DFT results

The (010) surface of WSiGe (space group Pmmn) (12.1 Å film) was studied in r2SCAN, where its surface energy equals 2.1 J/m2.
The (11$\bar{2}$0) face of ilmenite-type LN (slab thickness = 7.8 Å) was studied in PBE, where its VBM depth below vacuum equals 7.0 eV.
Within r2SCAN, ordered Mg$_{0.5}$Zn$_{0.5}$O (space group P4/mmm, no. 123) is found to have a largest normal-mode wavenumber at the simulation cell's Brillouin-zone center of 514.4 cm⁻¹ and an energy of mixing ΔE$_{mix}$ (reference states: MgO and ZnO, both in space group Fm$\bar{3}$m) of -4.591 meV per atom.
The (100) face of ordered Sn$_{0.5}$Ge$_{0.5}$ (space group Pmm2, no. 25) (11.0-Å-thick slab passivated with hydrogen) was studied in PBEsol, where its VBM depth below vacuum equals 4.3 eV.
Within PBE, the (110) face of 3C-carborundum (space group F$\bar{4}$3m, no. 216) (7.7-Å-thick slab passivated with hydrogen) is found to have a VBM depth below vacuum of 5.1 eV.
Zr substituting for Hf in Hf2CrN3 (space group P-3m1) (25% Zr) was studied in PBE, where its cell parameter a equals 3.172 Å, its unit-cell edge length c equals 7.426 Å, its mean distance between the dopant and its 6 nearest neighbours equals 2.283 Å and its per-atom volume change ΔV/V$_{0}$ equals 0.619 %.
Within PBE, a nanosheet of ordered W$_{0.5}$Mo$_{0.5}$Se$_{2}$ is found to have a CBM depth below vacuum of 3.6 eV.
A neutral Sb vacancy in a sheet of BiSbSeTe$_{2}$ (simulation box of 35 atoms) was studied in PBE, where its largest local magnetic moment (spin contribution) equals 0.046 μ_B.
The (10$\bar{1}$0) face of Sn$_{2}$CdTe$_{3}$ (space group P$\bar{3}$m1, no. 164) (slab thickness = 3.9 Å) was studied in WC, where its CBM depth below vacuum equals 4.2 eV.
InScO$_{3}$ (space group R$\bar{3}$, no. 148) was studied in PBE (remark: without LO-TO splitting), where its ω$_{max}$(Γ) equals 598 cm⁻¹.
RhCo2Ni2 (space group Immm) was studied in PBE, where its D(E) averaged from about 0.4 eV below to about 0.4 eV above E$_{F}$ equals 1.257 states/eV per atom, its electron spin polarization in an energy window around E$_{F}$ equals -43.17 % and its largest local magnetic moment (spin contribution) equals 1.753 μ_B.
Ga$_{2}$Sc (space group Fd$\bar{3}$m, no. 227) was studied in PBEsol, where its D(E) averaged from about 0.4 eV below to about 0.4 eV above E$_{F}$ equals 0.459 states/eV per atom.
Within vdW-DF-cx, the (110) face of InYN$_{2}$ (space group P4/mmm, no. 123) (slab thickness = 4.8 Å) is found to have an electron work function of 3.5 eV.
Experimentally, LiCl (Fm-3m) has a formation enthalpy of -408 kJ/mol, or -2.11 eV/atom (cubic). Within TPSS, rock-salt LiCl (space group Fm-3m) (remark: doubtful: it includes the strain energy of another functional's geometry) is found to have a heat of formation of -1.9 eV/atom.
A neutral Ga vacancy (site 2 of 2) in In3GaSe4 (space group P3m1) (48-atom cell, from the pure elements) was studied in PET-OMat-S+D3(BJ) (machine-learned potential), where its E$_{f}$ equals 1.9 eV.
Within PBE, substitutional Ti on the Mo site in ordered W$_{0.5}$Mo$_{0.5}$N (space group P6$_{3}$/mmc, no. 194) (substitution level 1/8) is found to have a D(E) averaged from about 0.4 eV below to about 0.4 eV above E$_{F}$ of 0.365 states/eV per atom.
When bulk SiO2 (P42/mnm) is measured, the optical gap is 8.75 eV (single crystal, 290 K, optical absorption threshold). The (100) face of silicon dioxide (SiO$_{2}$) (space group P2$_{1}$, no. 4) (slab thickness = 4.4 Å) was studied in HSE06@PBE, where its calculated direct gap E$_{g}$,dir equals 7.364 eV.
The (11$\bar{2}$0) face of ordered Hg$_{0.5}$Zn$_{0.5}$Se (space group P3m1, no. 156) (slab thickness = 8.3 Å) was studied in HSE03, where its calculated direct gap E$_{g}$,dir equals 1.928 eV.
Within TPSS, the (010) face of ordered AlAs$_{0.25}$Sb$_{0.75}$ (space group Cm, no. 8) (slab thickness = 8.6 Å) is found to have a CBM depth below vacuum of 4.2 eV.
Substitutional Al on the Si site (site 2 of 3) in ordered Ge$_{1.5}$Si$_{1.5}$N$_{4}$ (space group Pm, no. 6) (substitution level 1/6) was studied in PBE (remark: doubtful: the moment doesn't fit the electron count, so bands are partly filled on this k-mesh), where its total spin moment m$_{s}$ of the cell equals 0.629 μ_B and its largest local magnetic moment (spin contribution) equals 0.239 μ_B.
Within PBEsol, a neutral N vacancy in Ti$_{4}$C$_{3}$N (space group Pm$\bar{3}$m, no. 221) (32-atom host supercell, chemical potentials taken from the elemental phases) is found to have an E$_{f}$ of 3.1 eV.
Within PET-OMat-S (machine-learned potential), neutral antisite Se on the Pt sublattice in a sheet of PtSnTeSSe$_{2}$ (36-atom host supercell, chemical potentials taken from the elemental phases) is found to have an E$_{f}$ of 2.0 eV.
Within PBEsol, Pt2GeCO2 (space group Pc) is found to have a calculated band gap E$_{g}$ of 0.6 eV.
The (100) face of Ga$_{3}$Ta$_{2}$ (space group P4/m, no. 83) (slab thickness = 22.1 Å) was studied in PBEsol, where its calculated band gap E$_{g}$ equals 0.0 eV.
Within r2SCAN, CuLiS (space group P6$_{3}$/mmc, no. 194) is found to have a heat of formation of -0.8 eV/atom.
GaIn$_{2}$AsP$_{2}$ (space group Cc, no. 9) was studied in AM05 (remark: doubtful: it includes the strain energy of another functional's geometry), where its energy of mixing ΔE$_{mix}$ (reference states: Ga$_{3}$AsP$_{2}$ and In$_{3}$AsP$_{2}$, both in space group Cc) equals 11.03 meV per atom.
Within MACE-MPA-0 (machine-learned potential), Cu$_{8}$O$_{2}$SeS (space group F$\bar{4}$3m, no. 216) is found to have a largest normal-mode wavenumber at the simulation cell's Brillouin-zone center of 529.8 cm⁻¹.
The (100) face of HInO$_{2}$ (space group Pmn2$_{1}$, no. 31) (slab thickness = 9.8 Å) was studied in LDA, where its VBM depth below vacuum equals 6.8 eV.
A neutral Mo vacancy (next to 4 Mo, 2 Ta and 2 Ti) in TiTaMo4 (space group Amm2) (36-atom cell) was studied in PBE, where its mean outward displacement of first-shell atoms from the defect site equals -0.048 Å and its largest atomic shift in the host crystal equals 0.080 Å.
The (110) face of PdCs$_{2}$F$_{6}$ (space group Fm$\bar{3}$m, no. 225) (slab thickness = 9.5 Å) was studied in PBE (remark: doubtful: it includes the strain energy of another functional's geometry), where its surface energy equals 0.2 J/m2.
Neutral antisite Pt on the Sn sublattice in PtSn$_{2}$S$_{4}$Se$_{2}$ (space group P$\bar{3}$m1, no. 164) (simulation box of 36 atoms) was studied in LDA, where its calculated largest energy gap near the Fermi level equals 0.368 eV and its calculated HOMO-LUMO energy gap ΔE$_{HL}$ equals 0.368 eV.
Substitutional Te on the As site in ordered In$_{0.5}$Al$_{0.5}$P$_{0.75}$As$_{0.25}$ (space group Pm, no. 6) (substitution level 1/4) was studied in PBE, where its calculated largest energy gap near the Fermi level equals 0.964 eV and its calculated HOMO-LUMO energy gap ΔE$_{HL}$ equals 0.000 eV.